Computed values

Task: estimate the r2SCAN+D3(BJ) result for cubic InS (indium(II) sulfide) (Fm-3m, #225).
Answer: mass density 5.541 g/cm3, average nearest-neighbor distance 2.802 Å, a-axis lattice constant 5.605 Å and shortest interatomic distance involving In 2.802 Å
In experiments on InS (Pnnm), the density is 5.18 g/cm³.

Task: estimate the SevenNet-0 (machine-learned potential) result for tetragonal AlZr4 (I4/m, #87).
Answer: ΔEf -0.21 eV atom⁻¹

Q: What does WC give for orthorhombic SnGeSi2O8 (Immm, #71)?
A: The electron effective mass m* is 0.30 m_0.

Q: What does r²SCAN give for tetragonal CdBe4S5 (I-4m2, #119) (remark: doubtful)?
A: The electron effective mass m* is 0.44 m_0.

Task: estimate the GGA-PBEsol result for hexagonal GaIn2AlO6 (P-6m2, #187).
Answer: static dielectric constant 11.7

Q: What does GGA-PBEsol give for MgCdZn2O4 (Amm2) (remark: doubtful: two programs disagree under PBEsol)?
A: The isotropic average of the lattice thermal conductivity tensor at 300 K is 8.392 W m⁻¹ K⁻¹ and the κl,avg (300 K, no isotope scattering) is 8.672 W m⁻¹ K⁻¹.

Task: estimate the HSE result for orthorhombic Zn3HgSeTe3 (Amm2, #38).
Answer: ΔEf -0.54 eV atom⁻¹

Q: What does rSCAN give for tetragonal VW2Ta3 (P4/mmm, #123)?
A: The calculated band gap Eg is 0.00 eV.

Q: What does GGA-PBEsol give for Cs2KRhH6 (Fm-3m)?
A: The Poisson's ratio νH in the Hill approximation is 0.268, the isotropic aggregate VP is 3.166 km/s, the polycrystalline shear wave velocity is 1.783 km/s and the Debye characteristic temperature from elastic data is 231.0 K.

Task: estimate the WC result for tetragonal Ni2Y3O6 (I4/mmm, #139).
Answer: N(E) within ~0.4 eV of EF 0.285 states/eV per atom

Task: estimate the r2SCAN+rVV10 result for rhombohedral In2Mg (R32, #155) (remark: doubtful: it includes the strain energy of another functional's geometry).
Answer: ΔEf -0.05 eV atom⁻¹

Task: estimate the r²SCAN result for monoclinic Ir7NiTa4 (C2/m, #12) (-1% biaxial strain in the (001) plane) (remark: without LO-TO splitting).
Answer: highest phonon wavenumber at q = 0 (without LO–TO splitting) 215 cm^-1

Task: estimate the vdW-DF2 result for Ba3Sc2S6 (I4/mmm).
Answer: V/N 29.7 Å³/atom

Task: estimate the GFN1-xTB (tight binding) result for Ag8Al (I4/mmm) (+3% biaxial strain in the (110) plane).
Answer: strain energy per atom 3.739 meV per atom and mean biaxial stress (tension positive) 1.167 GPa

Q: What does r²SCAN give for rhombohedral ZnNiAgLa (R3m, #160) (on the lattice of LaRhNiZn)?
A: The ρ(300 K) is 24.1 μΩ·cm.

Q: What does GLLB-SC give for wurtzite beryllium telluride (+1.5% biaxial strain in the (11-20) plane)?
A: The calculated minimum direct band gap is 3.910 eV.
When unstrained BeTe (F-43m) is measured, the smallest direct gap is 4.1 eV (298 K).

Q: What does HSE give for PbTe3 (P4/mmm)?
A: The ΔEf is -0.14 eV atom⁻¹.

Task: estimate the TM result for Ti2NbRuAl4 (Pmmm) (remark: doubtful: it includes the strain energy of another functional's geometry).
Answer: ΔEf -0.44 eV atom⁻¹

Q: What does DFT-LDA give for hcp Al (P63/mmc)?
A: The V/N is 15.9 Å³/atom.
In the lab, Al (Fm-3m) shows a volume of 16.41 Å³/atom (diffraction).

Task: estimate the HSE result for tetragonal PbS2 (lead disulfide) (P4_2/mnm, #136).
Answer: V/N 26.5 Å³/atom

Task: estimate the PET-MAD-S 1.6 (machine-learned potential) result for trigonal Ga2Pt2ScMg (P-3m1, #164).
Answer: lowest q = 0 optical phonon frequency ν_opt (minus sign if imaginary) 28.95 cm^-1

Q: What does MACE-MPA-0 (machine-learned potential) give for cubic AuFe4Ti (F-43m, #216)?
A: The polycrystalline shear modulus in the Voigt-Reuss-Hill approximation is 73.14 GPa, the aggregate Young's modulus Y (VRH) is 188.6 GPa, the second-order elastic constant C11 is 237.1 GPa, the second-order elastic constant C12 is 105.2 GPa, the second-order elastic constant C44 is 78.37 GPa and the maximum phonon frequency at Γ (simulation cell) is 229.4 cm^-1.

Task: estimate the GGA-PBEsol result for cubic spinel zinc gallium oxide (+3% uniaxial strain along [110]).
Answer: V/N 10.5 Å³/atom

Task: estimate the SG4 result for tetragonal IrPdGeSi (P4mm, #99).
Answer: calculated band gap Eg 0.00 eV